DFT results

## tetragonal SrAgCuSi2 (I-4m2), Zn dopant on a Si site (ZnSi), 1 of 10 replaced
DFT-r2SCAN results
unit-cell parameter a: 4.319 Å
length of lattice vector c: 10.15 Å
mean distance between the dopant and its 5 nearest neighbours: 2.613 Å
atomic volume change ΔΩ/Ω0: 0.939 %

## rhombohedral ZrTa2Ir2Ga2 (R-3m), (10-11) surface plane, slab thickness = 3.7 Å
DFT (LDA) results
remark: doubtful: it includes the strain energy of another functional's geometry
surface energy: 2.5 J/m²

## Hf4NiSn (P4/mcc), Ge substituting for Sn, 1 in 4
SevenNet-l3i5 (machine-learned potential) results
substitution energy E_sub: -1.1 eV

## LiFePb2O6, (010) surface slab, ≈8-Å-thick layer with the outermost Pb substituted by Hf, indices in the ordered crystal's lattice basis
BEEF-vdW results
calculated Eg: 0.0 eV

## tetragonal Ni4Au3 (I4/mmm), (101) surface plane, slab thickness = 8.2 Å
DFT-PBEsol results
magnetic moment: 0.4 μB/atom

## cubic Pt12Sn3Pb (Im-3m)
PET-OMAD-S (machine-learned potential) results
polycrystalline transverse sound velocity: 1.742 km s⁻¹
elastic Debye temperature θD: 230.9 K

## pyroxene-type BiGaO3, (001) surface plane, slab thickness = 19.8 Å
DFT-PBEsol results
electron affinity: 3.0 eV

## Ti2AlC MAX phase, Cr dopant on an Al site (CrAl), 1 of 8 replaced
DFT-HSE06 results
substitution energy E_sub: 1.9 eV

## monoclinic InGa2P3 (P2), neutral P-on-In antisite defect (PIn), 24-atom supercell, elemental reference states
DFT (LDA) results
remark: doubtful: it includes the strain energy of another functional's geometry
defect formation enthalpy ΔHf: 2.2 eV

## rhombohedral ordered In0.75Ga0.25P (R3m), Sb dopant on a P site (SbP) (site 4 of 8), 1 of 24 replaced
DFT-r2SCAN results
calculated largest energy gap near the Fermi level: 0.571 eV
calculated E_LUMO − E_HOMO: 0.571 eV
measured: In0.75Ga0.25P (P63mc): band gap = 1.6 eV (nanostructure, 10 K, photoluminescence assigned to band-to-band emission)

## tetragonal Ra2MgF6 (I4/mmm), neutral vacancy on the Ra sublattice (VRa), 45-atom simulation cell
DFT-PBEsol results
total spin moment ms of the cell: 2 μB
largest local magnetic moment (spin contribution): 0.238 μB

## orthorhombic CsRb3Ge2Cl6Br2 (Amm2)
DFT (LDA) results
remark: doubtful: it includes the strain energy of another functional's geometry
formation energy referenced to the I4mm phases of Cs2GeCl3Br and Rb2GeCl3Br: 1.880 meV/atom

## monoclinic K2HOBr (P21/m), (010) surface plane, slab thickness = 8.4 Å
r²SCAN+D3(BJ)-ATM results
ionisation energy: 5.2 eV

## tetragonal Rb2N3I (P4/mbm), (100) surface plane, slab thickness = 15.5 Å
MS1 results
electron affinity: 0.9 eV

## tetragonal HfV2Ga4 (I4/mmm), (101) surface plane, slab thickness = 8.0 Å
DFT-PBEsol results
electron work function: 4.6 eV

## tetragonal Ba2O (P4/nmm), (100) surface plane, slab thickness = 5.1 Å
DFT-HSE06 results
remark: doubtful: it includes the strain energy of another functional's geometry
surface energy: 0.2 J/m²

## cubic Ti3Cu2O (P4132), (001) surface plane, slab thickness = 10.0 Å
DFT-r2SCAN results
nearest-neighbor distance averaged over all atoms: 2.152 Å
vertical distance between the film's topmost and bottommost nuclei: 9.104 Å
minimum interatomic distance: 1.895 Å

## trigonal Nb2Ru (P-3m1), (10-10) surface plane, slab thickness = 15.6 Å
AM05 results
electronic density of states near the Fermi level (within about 0.2 eV): 0.744 states/eV per atom

## tetragonal Nb4VRu (P4/mmm), (110) surface plane, slab thickness = 11.2 Å
r²SCAN+SOC results
calculated Eg: 0.0 eV

## Mg2Si (Fm-3m), Se substituting for Mg, 1 in 16
LDA (VWN) results
calculated E_LUMO − E_HOMO: 0.026 eV

## tetragonal ordered SrS0.2Se0.8 (I4/mmm)
HISS results
calculated Eg: 3.5 eV

## CaPt2GeSi (P4/nmm)
DFT-r2SCAN results
unit-cell parameter a: 4.279 Å
length of lattice vector c: 9.869 Å

## chalcopyrite CuGaSe2, Al dopant on a Ga site (AlGa), 1 of 8 replaced
DFT-PBEsol results
substitution energy E_sub: -0.6 eV

## cubic NbMo (Pm-3m), (110) surface plane, slab thickness = 11.3 Å
DFT-r2SCAN results
electron work function: 4.5 eV